Calculated properties

compound	space group	system	lab value	functional	remark	result
Hf$_{2}$TiO$_{6}$	#162	-	-	WC	-	θ$_{D}$ from elastic constants 554.0 K
TiAl$_{2}$CaO$_{6}$	#148	-	-	rigid-ion Morse (force field)	-	frequency of the lowest Γ-point optical mode (negative values denote imaginary frequencies) 172.4 cm-1
GaPO2Se2	P1	-	-	PBEsol	-	orientationally averaged effective hole mass (harmonic average) 0.907 m₀; arithmetic mean of the Voigt and Reuss shear moduli 16.55 GPa; polycrystalline Young's modulus (Hill) 40.16 GPa; ν$_{H}$ 0.214; polycrystalline longitudinal sound velocity 3.431 km s⁻¹
AlZnBO$_{4}$	#82	+1.6% biaxial strain parallel to (001)	-	r2SCAN+D4	-	static ε$_{r}$ 6.9
PdNiLaAs$_{2}$	#119	+0.5% biaxial strain parallel to (110)	-	PBEsol	-	atomic volume 18.0 Å³/atom
Zn$_{2}$MgP$_{2}$	#164	-	-	TM	doubtful: the cell isn't fully relaxed	formation energy from the elements -0.36 eV atom⁻¹
Li3PO4	I-42m	-	Li3PO4 (Pnma): volume = 9.93 Å³/atom (diffraction)	HSE06	-	atomic volume 9.6 Å³/atom
MoZr$_{2}$Si$_{6}$	#21	-	-	r²SCAN	-	lattice parameter a 4.850 Å; b lattice parameter 8.536 Å; c lattice constant 6.697 Å; volumetric mass density 5.354 g/cc; average nearest-neighbor distance 2.584 Å
AuPtRhTi	#47	-	-	r²SCAN	-	mean carrier speed at the Fermi energy 2.774 10⁵ m/s
ordered YHf$_{0.75}$Zr$_{0.25}$Bi	#12	-	-	r²SCAN	-	atomic volume 26.3 Å³/atom
Tl$_{2}$PdF$_{6}$	#225	-1.5% uniaxial deformation along [110]	-	HSE06	-	computed E$_{g}$ (direct) 3.041 eV
CSi$_{3}$	#187	+2.25% biaxial strain parallel to (0001)	-	LDA	-	density of states within about 0.2 eV of the Fermi energy 0.134 states/eV per atom
Ta$_{2}$Hf$_{2}$CN$_{3}$	#99	-	-	vdW-DF3-opt2	-	density of states within about 0.2 eV of the Fermi energy 0.324 states/eV per atom
InPdO$_{2}$	#166	-	-	HSE12	-	atomic volume 13.8 Å³/atom
Pd$_{2}$LaBaP$_{2}$	#164	under 6 GPa	-	MS0	-	atomic volume 21.3 Å³/atom
Sn$_{3}$Ga$_{3}$Au$_{2}$CuZr$_{3}$	#2	-3% biaxial strain parallel to (010)	-	HISS	-	atomic volume 18.2 Å³/atom